C2H8N4O6Zn (P-1): theory against experiment

Volume
- calculated, r2SCAN+rVV10: 9.13 Å³/atom
- measured: 9.72 Å³/atom (293 K, diffraction)